Calculated properties

Compound	Space group	Case	Method	Remark	Result	measured
Mg$_{3}$Sc$_{2}$O$_{6}$	R3m	-	HSEsol	-	computed smallest direct gap 4.523 eV; hole mass (harmonic mean over directions) 1.316 m_e	-
BaSr$_{2}$Ti$_{3}$O$_{9}$	P$\bar{3}$m1	+2.4% uniaxial deformation along [11$\bar{2}$0]	hybrid DFT (HSE06)	-	computed smallest direct gap 3.381 eV	-
Sc3Y2Al2N7	R3m	-	r²SCANh+SOC	-	computed smallest direct gap 1.980 eV	-
SrAl2ZrO6	R32	-	GW (G0W0 from PBEsol)	-	computed smallest direct gap 5.265 eV	-
C$_{17}$H$_{22}$B$_{10}$	P$\bar{1}$	-	optPBE-vdW	-	computed smallest direct gap 2.044 eV	-
Mg$_{2}$CuAlSe$_{4}$	I$\bar{4}$2m	-	hybrid DFT (HSE06)	-	computed smallest direct gap 2.746 eV; hole mass (harmonic mean over directions) 0.797 m_e	-
SnO$_{2}$	Fd$\bar{3}$m	ε = -3.6% along [110], all other strain components zero	DFT (r2SCAN)	-	computed smallest direct gap 2.693 eV	unstrained SnO2 (P42/mnm): band gap = 3.6 eV (bulk)
CsGaSe3	Cc	-	hybrid DFT (HSE06)	doubtful: the k-points may have missed a band edge, or a crossing of bands	computed smallest direct gap 2.892 eV	CsGaSe3 (P21/c): optical gap = 2.17 eV (at an unstated temperature, by diffuse reflectance, on a powder)
BaSrCa4P2Sb2	I4mm	-	WC	-	computed smallest direct gap 1.679 eV	-
BaTiO$_{3}$	Pm$\bar{3}$m	under 12 GPa	WC	-	computed smallest direct gap 1.919 eV	BaTiO3 (Pm-3m) at ambient pressure: band gap = 3.41 eV (thermal gap from high-temperature equilibrium conductivity (above 600 C), conductivity minimum vs PO2)
rhombohedral MoS$_{2}$	-	sheared by +4.5% between the [1$\bar{1}$00] and [0001] axes	r²SCAN50	-	computed smallest direct gap 4.537 eV	-
Cd$_{3}$Be$_{2}$SSe$_{4}$	R3m	-	hybrid DFT (HSE06)	-	computed smallest direct gap 1.893 eV	-
C22H19NOSe	P1	at 2 GPa	PBEsol+D3	-	computed smallest direct gap 1.987 eV	-
C$_{2}$H$_{8}$ClNOSi	P$\bar{1}$	-	r²SCAN+D3(BJ)	-	computed smallest direct gap 5.584 eV	-
Na2O	Fd-3m	-	TASK	-	computed smallest direct gap 2.914 eV	-
Sn3S4Se2	-	sheet	HSE06@PBE	-	computed smallest direct gap 1.734 eV	-